Calculated properties

## Cd5Se4Te (I4/mmm)
DFT (PBEsol) results
calculated Eg: 0.00 eV
measured: CdSe0.8Te0.2 (alloy, P63mc): band gap = 1.56 eV (film, optical absorption)

## KNaH4N2 (Pm)
r²SCAN+D4 results
Γ-point frequency of the computational cell's topmost phonon branch: 3464 cm⁻¹

## ordered Ga₀.₅Al₀.₅N (Pmc2₁)
DFT-LDA results
calculated minimum direct band gap: 3.040 eV

## MnFe2Si (Fm-3m)
v2-sregTM results
calculated Eg: 0.00 eV

## Ti₂NbRhAl₄ (Pmmm)
LAK results
remark: doubtful: it includes the strain energy of another functional's geometry
E_f: -0.56 eV/atom

## Si₂SO₃ (C2)
GAM results
total (electronic + ionic) dielectric constant: 4.9

## ordered Sc₀.₅Al₀.₅N (R3̄m), at 10 GPa
PBE0 results
calculated minimum direct band gap: 4.625 eV

## La2ScAu (P4mm)
hybrid DFT (HSE06) results
remark: doubtful: it relaxed to a cell whose proportions differ from the given one's by over 8%
atomic volume: 29.4 Å^3/atom

## ScCu₄Cd (F4̄3m), ε_biax = -2.4% in the (110) plane
optPBE-vdW results
density of states N(E) averaged over approximately EF ± 0.2 eV: 0.497 states/eV per atom
energy difference ΔE with respect to the unstrained lattice: 11.14 meV per atom
half-trace of the in-plane stress tensor (compression negative): -5.015 GPa

## Heusler Co₂FeSn (Fm3̄m)
hybrid DFT (HSE06) results
density of states N(E) averaged over approximately EF ± 0.2 eV: 0.154 states/eV per atom
spin polarisation of the electronic states near the Fermi level: 50.36 %
modulus of rigidity (Hill average): 85.02 GPa
VRH Young's modulus: 215.7 GPa
stiffness matrix element C11: 236.5 GPa
stiffness matrix element C12: 114.4 GPa

## Cu₃VS₃Se (R3m)
DFT (r2SCAN) results
E_f: -0.70 eV/atom

## Sr₂F₂ClBr (P4mm)
hybrid DFT (HSE06) results
calculated Eg: 6.90 eV

## tellurium (P3₁21), uniaxially strained by +1% along [0001]
PBEsol+D3 results
remark: doubtful: it relaxed to a cell whose proportions differ from the given one's by over 8%
lowest zone-centre optic mode frequency (negative when imaginary): 81.26 cm⁻¹

## Sc₃Ru₂Al (P4/mmm)
DFT (r2SCAN) results
lattice parameter a: 3.263 angstrom
length of lattice vector c: 9.800 angstrom
ρ_calc: 5.791 g/cm^3
mean nearest-neighbor separation: 2.774 angstrom

## Cu₂ZnSiS₂Se₂ (Fmm2), at 2 GPa
DFT (r2SCAN) results
remark: without LO-TO splitting
top zone-centre optical mode: 471 cm⁻¹

## PbCdBr₂I₂ (C2/m), [010]–[001] shear strain: +1.12%
PET-OMat-S+D3(BJ) (machine-learned potential) results
lowest zone-centre optic mode frequency (negative when imaginary): 28.88 cm⁻¹

## ordered Ge₀.₅Si₀.₅C (P6̄m2)
GFN1-xTB (tight binding) results
remark: doubtful: it relaxed to a cell whose proportions differ from the given one's by over 8%
calculated Eg: 2.03 eV

## Na₂HgSnSeS₃ (P1)
SevenNet-0 (machine-learned potential) results
E_f: -0.66 eV/atom

## BaNa₂HfSe₃S (Cm)
MACE-MPA-0 (machine-learned potential) results
modulus of rigidity (Hill average): 10.05 GPa
VRH Young's modulus: 26.30 GPa
Hill-averaged Poisson ratio: 0.308
longitudinal wave velocity of the polycrystalline aggregate: 2.804 km s⁻¹
vt (polycrystal): 1.476 km s⁻¹
elastic Debye temperature θD: 161.1 K

## Ag4Zn2Ga (Cmmm)
hybrid DFT (HSE06) results
density of states N(E) averaged over approximately EF ± 0.2 eV: 0.220 states/eV per atom

## Si₆GeCSn₄ (C2)
HISS results
remark: doubtful
calculated minimum direct band gap: 0.416 eV

## In₂Al₃PAs₄ (I4̄m2), at 6 GPa
hybrid DFT (HSE06) results
calculated Eg: 1.93 eV

## LaYSeS (Cm)
DFT (PBEsol) results
density of states N(E) averaged over approximately EF ± 0.4 eV: 0.464 states/eV per atom

## ordered Sn₀.₅Ge₀.₂Si₀.₃ (Imm2), ε_biax = -0.8% in the (100) plane
HISS results
remark: doubtful
calculated minimum direct band gap: 0.256 eV